First-principles data

Task: estimate the r²SCANh result for Sr2NH (space group R-3m).
Answer: computed least direct gap 2.72 eV, computed band gap with spin-orbit coupling 2.72 eV, density 4.00 g/cm³ and energy above competing phases -33 meV/atom

Task: estimate the HSE result for GaAlAsP (space group I212121).
Answer: computed least direct gap 2.21 eV

Task: estimate the HSE result for ZrOTe (space group P4/nmm).
Answer: computed least direct gap 1.51 eV

Q: What does HSE give for RbCaF3 (space group Pm-3m)?
A: The computed least direct gap is 8.82 eV.
In the lab, it shows a band gap of 10.9 eV.

Q: What does HSE give for MgCdZn2Se4 (space group I-42m)?
A: The computed least direct gap is 2.43 eV.

Q: What does HSE give for tetradymite-type Bi2Te2Se (space group R-3m)?
A: The computed least direct gap is 0.92 eV.
When it is measured, the band gap is 0.3 eV (kawazulite, rhombohedral tetradymite-type, single crystal, 295 K, infrared reflectance with Kramers-Kronig analysis).

Task: estimate the HSE result for Cu2BeGeTe4 (space group I-42m).
Answer: computed least direct gap 0.35 eV

Q: What does HSE give for Sr2CdSbP (space group Cmc21)?
A: The computed least direct gap is 1.03 eV.

Q: What does HSE give for Aurivillius-phase La2Bi2Ti3O12?
A: The computed least direct gap is 3.91 eV, the density is 7.16 g/cm³ and the energy above competing phases is 7 meV/atom.

Task: estimate the HSE result for YInTe2 (space group R-3m).
Answer: computed least direct gap 1.37 eV

Q: What does HSE give for CaTa4O11 (space group P6322)?
A: The computed least direct gap is 5.22 eV and the computed band gap with spin-orbit coupling is 4.93 eV.
Experimentally, it has a band gap of 4.4 eV (powder) and a band gap of 4.5 eV (optical transmission).

Task: estimate the HSE result for PbDy2S4 (space group Pnma) (remark: 4f levels left out).
Answer: computed least direct gap 2.99 eV and computed band gap with spin-orbit coupling 2.64 eV

Q: What does HSE06+D3 give for chalcopyrite AgAlS2?
A: The computed least direct gap is 3.29 eV, the computed band gap with spin-orbit coupling is 3.28 eV, the density is 4.03 g/cm³ and the energy above competing phases is -47 meV/atom.
In experiments on it, the band gap is 3.13 eV (single crystal, room-temperature gap), the band gap is 3.13 eV (chalcopyrite) and the density is 3.94 g/cm³ (chalcopyrite).

Q: What does HSE06+D3 give for CNI (space group R3m)?
A: The computed least direct gap is 5.72 eV, the density is 3.37 g/cm³ and the energy above competing phases is 631 meV/atom.

Q: What does HSE give for CsFeSiO4 (space group Pna21)?
A: The computed least direct gap is 4.66 eV.

Task: estimate the r²SCANh result for Hg2GeSiP4 (space group I-4).
Answer: computed least direct gap 1.52 eV, computed band gap with spin-orbit coupling 1.51 eV, density 6.01 g/cm³ and energy above competing phases 1 meV/atom